DFT results

* WTeMo2O12 [Imm2, orthorhombic]: DFT-PBE (remark: doubtful) effective mass of electrons 0.55 m₀
* Si5CGe4 [Imm2], (100) surface, 3.7 Å film: PBEsol0 electron affinity 4.0 eV
* Y2OTe2(11-20) surface [P-6m2, hexagonal], 8.0 Å thick: DFT-PBE electron affinity 3.4 eV
* ScAg2(001) surface [I4/mmm, tetragonal], 13.5 Å thick: DFT (LDA) calculated band-gap energy 0.0 eV
* TaW3(010) surface [Cmmm, orthorhombic], 4.5 Å thick: vdW-DF-C09 density of electronic states g(E) within roughly 0.2 eV on either side of the Fermi level 1.107 states/eV per atom
* AlIn [P4/mmm]: DFT-PBE cell parameter a 3.207 Å, length of lattice vector c 4.288 Å, mass density 5.340 g/cm^3, mean distance to the closest neighbouring atom 3.121 Å, minimum interatomic distance 3.121 Å
* TaSnSe4 [P2/m, monoclinic], freestanding sheet, 1-layer: rVV10 (remark: doubtful: the cell's symmetry or starting geometry may have kept it from a lower structure) density of electronic states g(E) within roughly 0.2 eV on either side of the Fermi level 0.429 states/eV per atom
* GaAlB4N6 [Cm], Zn substituting for Al, 1 in 6: r2SCAN+rVV10 (remark: doubtful: the moment doesn't fit the electron count, so bands are partly filled on this k-mesh) net spin magnetic moment per cell 0.762 μ_B, largest local spin magnetic moment μ_spin 0.100 μ_B
* Cu [Fm-3m], (111) surface, 12.6 Å film: MEAM (force field) E_surf 1.2 J m-2 [measured: Cu (Fm-3m): mean surface energy 1.72 J/m² (polycrystal)]
* Be2BiI(11-20) surface [P3m1, trigonal], 10.3 Å thick: HSE06+D3(BJ) (remark: doubtful: the cells may differ in a second way, such as a distortion that only some of them made, so their differences needn't come from the stated change) calculated lowest direct band-gap energy E_dir 2.013 eV
* RbTlO [P4/nmm], (100) surface, 7.6 Å film: HSE06@PBE calculated band-gap energy 1.4 eV
* ZrVSe2Te2 [Pm], sheet, 2 layers: PBE+D3(BJ) cleavage energy 0.6 J m-2
* WMoSb2 [P-6m2]: PET-OMat-S (machine-learned potential) c44 125.1 GPa, ν_H 0.283, longitudinal wave speed c_L in a polycrystal 4.747 km s⁻¹, shear sound speed (polycrystalline) 2.610 km s⁻¹, Debye temperature from elastic constants 318.5 K
* ordered NaMgSb0.75P0.25 [Cm, monoclinic]: DFT-PBEsol bulk modulus 21 GPa
* ordered In0.25Al0.75Sb [Pmm2, orthorhombic], neutral antimony vacancy (next to 4 Al), relative to the pure elements, supercell of 32 atoms: MACE-MPA-0 (machine-learned potential) ΔE_f 3.1 eV
* HfSnS2Te2 [Pm, monoclinic], freestanding sheet, thickness of 2 layers: PBE+D3(BJ) cleavage energy 0.4 J m-2
* D03 Fe3Co: MACE-MPA-0 (machine-learned potential) Debye temperature from elastic constants 534.8 K
* NbMoO4 [P2_1/c, monoclinic]: DFT-PBE mass density 6.444 g/cm^3, mean distance to the closest neighbouring atom 2.046 Å, cell parameter a 5.085 Å, b-axis lattice constant 5.063 Å, length of lattice vector c 5.063 Å, cell angle beta (conventional cell) 90.86 degrees
* GeSe2(010) surface [Fdd2, orthorhombic], 16.1 Å thick: DFT-PBE E_surf 0.2 J m-2
* V3CN2(10-10) surface [P-3m1, trigonal], 10.1 Å thick: DFT (LDA) density of electronic states g(E) within roughly 0.2 eV on either side of the Fermi level 0.753 states/eV per atom
* fcc Ir: DFT-PBEsol average volume per atom 14 Å³/atom [measured: volume 14.15 Å³/atom (diffraction)]
* PtPdSi2(100) surface [Pmn2_1, orthorhombic], 3.5 Å thick: DFT-PBE vacuum work function 4.9 eV
* fluorite-type LaH2(110) surface, 7.9 Å thick: DFT-r2SCAN density of electronic states g(E) within roughly 0.2 eV on either side of the Fermi level 0.280 states/eV per atom
* luzonite-type In0.25Ga0.75N: GFN1-xTB (tight binding) shear sound speed (polycrystalline) 2.809 km s⁻¹, Debye temperature from elastic constants 388.9 K